Calculated properties

Task: estimate the B3LYP result for hcp Gd (P63/mmc).
Answer: total magnetic moment per atom 7.86 μB/atom
As measured, Gd (P63/mmc) has a saturation moment per atom of 7.55 μB (0 K).

Q: What does rVV10 give for hexagonal close-packed Y?
A: The total magnetic moment per atom is 0.00 μB/atom.

Task: estimate the revPBE+D3 result for TaNi3 (P21/m).
Answer: total magnetic moment per atom 0.00 μB/atom

Q: What does vdW-DF-cx give for hexagonal close-packed Tb (remark: 4f moments left out)?
A: The total magnetic moment per atom is 0.00 μB/atom.
When Tb (P63/mmc) is measured, the saturation moment per atom is 9.34 μB (low-temperature saturation magnetization).

Task: estimate the PBE0 result for α-Fe2O3 (remark: in its own antiferromagnetic order).
Answer: total magnetic moment per atom 0.00 μB/atom
Measurements on it find a saturation moment per atom of 0.002 μB (α (hematite), in a saturating field, along perpendicular to [111], weak ferromagnetic moment of canted antiferromagnet).

Task: estimate the PBEsol result for FeB-type LaSi.
Answer: total magnetic moment per atom 0.00 μB/atom

Task: estimate the HSEsol result for pyrite-type NiS2 (Pa-3) (remark: in its own antiferromagnetic order).
Answer: total magnetic moment per atom 0.00 μB/atom

Task: estimate the vdW-DF3-opt2 result for L12 LuPt3 (Pm-3m).
Answer: total magnetic moment per atom 0.00 μB/atom

Q: What does MS2 give for Cu12Sb4S13 (I-43m)?
A: The total magnetic moment per atom is 0.07 μB/atom.

Task: estimate the BEEF-vdW result for spinel Co3O4 (remark: in its own antiferromagnetic order).
Answer: total magnetic moment per atom 0.00 μB/atom

Q: What does SCAN give for the scandium chromium oxide Sc3CrO6 (R-3)?
A: The total magnetic moment per atom is 0.30 μB/atom.

Task: estimate the r2SCAN+rVV10 result for Br1 Fe1 O5 Te2 (P21/c) (remark: in its own antiferromagnetic order).
Answer: total magnetic moment per atom 0.00 μB/atom